Simulation summary

Al5Co4Ir (space group P4/mmm, #123) / DFT-HSE06 / calculated bandgap energy: 0.00 eV
LuAlB2O6 (space group R-3), +0.8% biaxial strain in the (0001) plane / DFT-HSE06 / calculated bandgap energy: 7.70 eV
Hf2Ge (space group I4/mcm, #140), +1.6% (110) biaxial strain, out-of-plane dimension fixed / WC / calculated bandgap energy: 0.00 eV [expt.: unstrained Hf2Ge (I4/mcm): band gap = 0 eV (metallic, no gap)]
PbSnV6 (space group Pm-3, #200) / HISS / calculated bandgap energy: 0.00 eV
ZnHF (space group Pmn21, #31), in the unit cell of MgHF / GW (G0W0 from PBE) / calculated bandgap energy: 3.54 eV
SrCaMgPAs (space group Cmc21), +3.6% biaxial strain in the (100) plane / DD-PBE0 / calculated bandgap energy: 1.76 eV
Nb6AlPb (space group Pm-3) / DFT-HSE06 / calculated bandgap energy: 0.00 eV
Zr6CrAs2 (space group P-62m), at 20 GPa / MS-PBEl / calculated bandgap energy: 0.00 eV
Sc2YLaO6 (space group P4/mmm, #123) / ωB97X / calculated bandgap energy: 8.87 eV
Pb2SnO4 (space group Pmc21, #26) / HSEsol / calculated bandgap energy: 1.22 eV
PbAg2C2O6 (space group P-3), on the lattice of CaAg2C2O6 / DFT-HSE06 / calculated bandgap energy: 4.19 eV
CH3SiNO (space group Pnma, #62), in the unit cell of CH3GeNO / r2SCANh+SOC / calculated bandgap energy: 7.01 eV